Experiment gives MoNiP (P-62m) a volume of 12.24 Å³/atom (diffraction). According to DFT (r2SCAN), MoNiP (molybdenum nickel phosphide) in P-62m has a cell volume per atom of 12 Å³/atom.

At the DFT (r2SCAN) level, a disordered solid solution of Mo0.75V0.25P4 in C2/c shows a cell volume per atom of 16 Å³/atom.

According to DFT (r2SCAN), a disordered solid solution of Lu0.75Zr0.25Ge2 in Cmcm has a cell volume per atom of 19 Å³/atom.

At the DFT (r2SCAN) level, a random alloy of In1.75Gd0.25O3 in Ia-3 shows a cell volume per atom of 13 Å³/atom.

According to DFT (r2SCAN), a random alloy of Sc2.5Mn2.5Ge3 in P63/mcm has a cell volume per atom of 18 Å³/atom.

According to DFT (r2SCAN), a disordered solid solution of Mn3Ag0.25Cu0.75N in Pm-3m has a cell volume per atom of 12 Å³/atom.

Measurements on BaPt2S3 (P41212) find a volume of 23.55 Å³/atom (diffraction). At the DFT (r2SCAN) level, BaPt2S3 (barium platinum sulfide) in P4_12_12 shows a cell volume per atom of 24 Å³/atom.

At the DFT (r2SCAN) level, a disordered solid solution of Nb3Te0.75Ga0.25 in Pm-3n shows a cell volume per atom of 18 Å³/atom.